With DFT-r2SCAN, we obtain for CdMgO<sub>4</sub>Zn<sub>2</sub> (#156) (biaxially strained by +1.5% in the (0001) plane) a lattice strain perpendicular to the (0001) planes of -1.486 %.
With MEAM (force field), we obtain for CoCu (#187) a cell volume per atom of 11.6 Å³ per atom.
In the lab, Na4TeO5 (P-1) at ambient pressure shows a volume of 11.88 Å³/atom (diffraction). With PET-OMat-S+D3(BJ) (machine-learned potential), we obtain for Na4TeO5 (P-1) (at 4 GPa) a cell volume per atom of 11.5 Å³ per atom.
With PET-OMat-S (machine-learned potential), we obtain for GePd<sub>2</sub>Pt<sub>2</sub>Si<sub>3</sub> (#6) a G<sub>VRH</sub> of 59.50 GPa, a VRH Young's modulus of 157.4 GPa, a Poisson's ratio (Voigt–Reuss–Hill average) of 0.323, a longitudinal wave speed c<sub>L</sub> in a polycrystal of 4.746 km/s, a v<sub>t</sub> (polycrystal) of 2.428 km/s and a Debye temperature (elastic) of 323.9 K.
Calculations on In2NP (P-6m2) with PBE+D3(BJ) yield a cell volume per atom of 24.4 Å³ per atom.
Calculations on LiNbO<sub>3</sub> (#33) with DFT-PBEsol yield a ΔE relative to Pm-3m of -138.2 meV atom⁻¹.
With DFT-PBE, we obtain for AlO<sub>3</sub>Sc (#146) (R3 ordering, 50% unlike pairs) (remark: doubtful: it includes the strain energy of another functional's geometry) an E<sub>form</sub> of -3.20 eV atom⁻¹.
With DFT (LDA), we obtain for a free-standing 2D crystal of GeInSbTe<sub>4</sub> (remark: doubtful) a valence band maximum below the vacuum level of 5.48 eV.
Calculations on Ti2Si3C5 (R3m) with DFT-PBEsol yield an average electron effective mass of 0.96 m0.
Calculations on FNaO<sub>3</sub> (#198) with DFT-r2SCAN yield a harmonic mean of the directional hole effective masses of 5.948 m0.
With DFT-PBE, we obtain for Au<sub>6</sub>CoIn<sub>2</sub>Pd (#156) (remark: not the ground state) a magnetization M of 0.18 μB per atom.
Calculations on In2CS (P3m1) with DFT (LDA) yield a minimum optical phonon frequency ω<sub>min</sub> at the Γ point (imaginary modes negative) of 64.31 cm-1.
Calculations on Al<sub>2</sub>GaInN<sub>4</sub> (#123) (P = 8 GPa) with GLLB-SC yield an average electron effective mass of 0.30 m0.
In experiments on CuScO2 (3-layer polytype, R-3m), the optical gap is 3.88 eV (powder, UV-vis absorption spectra). Calculations on 2H-CuScO2 (P63/mmc) with WC yield a calculated minimum direct energy gap of 2.316 eV.
Calculations on CuAu-ordered Ga<sub>0.5</sub>Al<sub>0.5</sub>N with DFT-PBEsol yield a cell volume per atom of 10.9 Å³ per atom.
With r2SCAN+rVV10, we obtain for ordered Sn<sub>0.5</sub>Ge<sub>0.25</sub>Si<sub>0.25</sub> (#115) (biaxially strained by -1% in the (001) plane) a calculated minimum direct energy gap of 0.385 eV.
In the lab, Sn (I41/amd) shows a volume of 27.05 Å³/atom (diffraction). Calculations on simple cubic Sn with GFN1-xTB (tight binding) yield a cell volume per atom of 24.4 Å³ per atom.
Measurements on CoO6Sb2 (P42/mnm) find an ordered moment of 3.3 μB (powder, for Co, neutron diffraction). Calculations on trirutile CoO<sub>6</sub>Sb<sub>2</sub> with rSCAN yield an electronic density of states near the Fermi level (within about 0.4 eV) of 0.056 states/eV per atom, a spin polarization around the Fermi energy of -70.14 % and a highest spin magnetic moment among all atomic sites of 2.679 μB.
Calculations on scheelite SrWO4 (I41/a) (-4.5% biaxial strain in the (001) plane) with WC (remark: doubtful) yield an average electron effective mass of 3.57 m0.
With DFT-PBEsol, we obtain for Mo<sub>2</sub>Ta<sub>2</sub>W (#12) (biaxially strained by +0.5% in the (001) plane) a cell volume per atom of 16.3 Å³ per atom.
With GFN1-xTB (tight binding), we obtain for Ga2AlP3 (I-4m2) a G<sub>VRH</sub> of 37.89 GPa, a VRH Young's modulus of 96.14 GPa, a C11 of 126.5 GPa, a C12 of 29.79 GPa, a C13 of 51.83 GPa and a C33 of 103.7 GPa.
With MACE-MPA-0 (machine-learned potential), we obtain for CsH<sub>2</sub>O<sub>4</sub>Sb (#4) a cell volume per atom of 18.7 Å³ per atom.
Calculations on ordered Rb<sub>0.4</sub>K<sub>0.6</sub>Cl (#12) (biaxially strained by -1% in the (001) plane) with DFT-PBEsol (remark: doubtful) yield a harmonic mean of the directional hole effective masses of 1.312 m0.
Calculations on Cd<sub>4</sub>HgMg<sub>3</sub>S<sub>8</sub> (#6) with GLLB-SC yield a calculated minimum direct energy gap of 2.793 eV.
With PET-OMAD-S (machine-learned potential), we obtain for ordered Sn<sub>0.5</sub>Si<sub>0.5</sub>C (#160) an E<sub>form</sub> of 0.40 eV atom⁻¹.
Calculations on AlCu<sub>3</sub>Ni<sub>2</sub> (#6) with DFT-PBE yield a distance from nickel to the closest atom in its first coordination shell of 2.451 Å and a longest Ni–X distance (X = first-shell neighbor) of 2.626 Å.
Calculations on N<sub>2</sub>ScY (#123) (+1% uniaxial deformation along [110]) with vdW-DF2 yield a calculated energy gap of 0.24 eV.
With DFT-PBEsol, we obtain for AlAs<sub>6</sub>Ga<sub>2</sub>In<sub>3</sub> (#156) a ρ of 5.220 g/cm^3, a mean nearest-neighbour distance of 2.522 Å, an a of 4.144 Å, a lattice parameter c of 20.54 Å and an avg. NN distance at the As site (4 neighbors) of 2.549 Å.
Calculations on TaNb3C4 (R-3m) (on the lattice of TaNb3N4) with DFT-PBE yield a calculated energy gap of 0.00 eV.
In experiments on MnTe (P63/mmc), the ordered moment is 4.62 μB (for Mn, at 2 K, by neutron diffraction, on a single crystal). With DFT (LDA), we obtain for MnTe (#194) (biaxially strained by +1.5% in the (11-20) plane) an average v<sub>F</sub> of 3.165 10⁵ m/s, a highest spin magnetic moment among all atomic sites of 4.232 μB, an elastic strain energy of 2.514 meV atom⁻¹ and a mean in-plane stress (negative in compression) of 1.397 GPa.
Calculations on O<sub>4</sub>SnZr (#65) (biaxially strained by -3% in the (010) plane) with DFT-PBEsol yield an a of 6.597 Å, a lattice parameter b of 6.936 Å, a lattice parameter c of 3.115 Å, a ρ of 6.382 g/cm^3, a mean nearest-neighbour distance of 2.026 Å and a distance from tin to the closest atom in its first coordination shell of 1.998 Å.
Calculations on ordered Ta<sub>0.5</sub>Nb<sub>0.5</sub>Sb (#1) (Cm configuration) with r2SCAN0 (remark: doubtful: it includes the strain energy of another functional's geometry) yield a total energy with respect to the Pc-ordered phase of 0.316 meV atom⁻¹.